DFT results

When half-Heusler SnAuSc (No. 216) (under an applied pressure of 8 GPa) is calculated with PBEsol, the mean atomic volume is 20.6 Å³/atom. Experimentally, SnAuSc (F-43m) at ambient pressure has a volume of 22.04 Å³/atom (diffraction).

When GaPt2Fe2 (No. 12) is calculated with r2SCAN, the density of states N(E) averaged over approximately E_F ± 0.4 eV is 0.568 states/eV per atom, the spin polarization near E_F is -40.33 %, the largest normal-mode wavenumber at the simulation cell's Brillouin-zone center is 234.8 1/cm and the largest on-site spin moment is 3.138 Bohr magnetons.

When Ti2Pt2GeSn (No. 160) is calculated with LDA (remark: without LO-TO splitting), the ω_max(Γ) is 296 1/cm.

When AgMgAsO4 (No. 63) is calculated with r²SCANh, the calculated E_g^dir is 3.345 eV.

When hafnium monosulfide (No. 194) (lattice parameters set to TiS values) is calculated with r2SCAN, the ρλ figure of merit for basal-plane transport is 13.56 10⁻¹⁶ Ω m² and the c-axis resistivity scaling figure of merit (ρ_0λ) is 13.06 10⁻¹⁶ Ω m².

When AlNiPtCo2Si (No. 24) is calculated with r2SCAN, the density of states N(E) averaged over approximately E_F ± 0.4 eV is 0.836 states/eV per atom and the largest normal-mode wavenumber at the simulation cell's Brillouin-zone center is 431.4 1/cm.

When Cd3SrC4N8 (No. 166) is calculated with WC, the calculated electronic band gap is 2.17 eV.

When CuPdRuNb (No. 47) is calculated with PBEsol, the crystallographic density D_x is 10.78 g/cm3, the average nearest-neighbour interatomic distance is 2.602 Å, the lattice parameter a is 3.583 Å, the cell parameter along the b axis is 3.773 Å, the c-axis length is 4.148 Å and the ⟨d⟩ from the Pd site to its 12 NNs is 2.715 Å.

We ran r2SCAN on Al2ZnSeTe3 (No. 1) and found that its ΔH_f is -0.67 eV/atom.

When beta-gallium monosulfide (No. 194) is calculated with LDA, the mean atomic volume is 20.7 Å³/atom. Experiment gives it a volume of 21.57 Å³/atom (diffraction).

When TaNb2V2 (Cm) is calculated with r²SCAN+SOC, the density of states N(E) averaged over approximately E_F ± 0.4 eV is 1.427 states/eV per atom and the alloy formation enthalpy from the I4/m parent compounds TaNb4 and TaV4 is 45.78 meV/atom.

We ran r²SCAN+D3(BJ) on NbZrGe2Sb2 (No. 99) (under biaxial strain of -2% in the (001) plane) and found that its density of states N(E) averaged over approximately E_F ± 0.2 eV is 0.259 states/eV per atom, its E_strain is 12.99 meV/atom and its mean biaxial stress (tension positive) is -5.404 GPa.

When CaSr2BaTe4 (No. 10) is calculated with r²SCAN+SOC, the mean atomic volume is 38.1 Å³/atom.

We ran PBEsol+D3 on trigonal Se (P3121) (at 4 GPa) and found that its calculated electronic band gap is 0.27 eV. Experiment gives Se (hexagonal, P3121) at ambient pressure a band gap of 1.74 eV (300 K).

We ran r2SCAN on AlCuBaSi2 (No. 119) and found that its electron-phonon resistivity at 300 K is 46.1 μΩ-cm.

When AgSc3As2Se2 (P-4m2) is calculated with PBEsol, the elastic-constant Debye temperature T_D is 138.0 K.

We ran PBEsol on CdNaRbF6 (No. 149) (remark: without LO-TO splitting) and found that its ω_max(Γ) is 446 1/cm.

We ran PBEsol on SnCoSm3 (No. 221) (remark: doubtful) and found that its crystallographic density D_x is 7.853 g/cm3, its average nearest-neighbour interatomic distance is 2.763 Å, its lattice parameter a is 5.104 Å and its ⟨d⟩ from the Sm site to its 2 NNs is 2.552 Å.

When Ge9C (No. 160) (lattice parameters set to Si9C values) is calculated with HSE06, the density of states N(E) averaged over approximately E_F ± 0.2 eV is 0.042 states/eV per atom.

We ran HSE06 on MnB4 (Pnnm) and found that its mean atomic volume is 7.1 Å³/atom. Measurements on MnB4 (C2/m) find a volume of 7.33 Å³/atom (diffraction).

When Cr2La2O3Te2 (No. 139) is calculated with PBEsol (remark: not the ground state; without LO-TO splitting), the ω_max(Γ) is 424 1/cm.

We ran r2SCAN on Ti2PtRhCu2Al2 (P-4m2) and found that its crystallographic density D_x is 8.493 g/cm3, its average nearest-neighbour interatomic distance is 2.625 Å, its lattice parameter a is 4.294 Å, its c-axis length is 6.093 Å and its ⟨d⟩ from the Rh site to its 8 NNs is 2.620 Å.

We ran r2SCAN on Sn3AgAu4 (No. 25) (-2% uniaxial strain parallel to [001]) and found that its density of states N(E) averaged over approximately E_F ± 0.2 eV is 0.361 states/eV per atom, its E_strain is 0.552 meV/atom and its stress along the uniaxial loading direction (positive for tension) is -0.404 GPa.

When lithium iodide (No. 164) (-1% uniaxial strain parallel to [1-100]) is calculated with vdW-DF2, the E_strain is 0.158 meV/atom and the stress along the uniaxial loading direction (positive for tension) is -0.136 GPa.

We ran HSE06 on bismuth sulphide (No. 167) (+0.8% uniaxial strain parallel to [0001]) and found that its lowest zone-center optical phonon frequency (negative if imaginary) is 26.84 1/cm.

We ran PET-MAD-S 1.6 (machine-learned potential) on ordered Sn0.5Ge2.5N4 (No. 216) (under biaxial strain of +1.6% in the (001) plane) and found that its mean atomic volume is 10.6 Å³/atom.

We ran MACE-MPA-0 (machine-learned potential) on niobium disilicide (No. 63) (under biaxial strain of +1.2% in the (001) plane) and found that its mean atomic volume is 15.0 Å³/atom. In experiments on unstrained NbSi2 (P6222), the volume is 14.60 Å³/atom (diffraction).

When GaMn4C (No. 97) is calculated with LDA (remark: not the ground state; doubtful), the mean atomic volume is 9.8 Å³/atom.

When Ga5P2Sb3 (Imm2) is calculated with HSE06, the calculated electronic band gap is 0.84 eV. In experiments on GaP0.40Sb0.60 (alloy, zinc blende, F-43m), the band gap is 1.04 eV (film, 300 K, spectroscopic ellipsometry).

When VSrF6 (No. 166) (under biaxial strain of +2% in the (11-20) plane) is calculated with PBEsol+SOC, the magnetization M is 0.12 Bohr magnetons per atom.

We ran PBEsol on Zn2CdMgSe4 (No. 160) and found that its ΔH_f is -0.76 eV/atom.

We ran r2SCAN on Cd3PbSe4 (No. 121) and found that its ΔH_f is -0.66 eV/atom.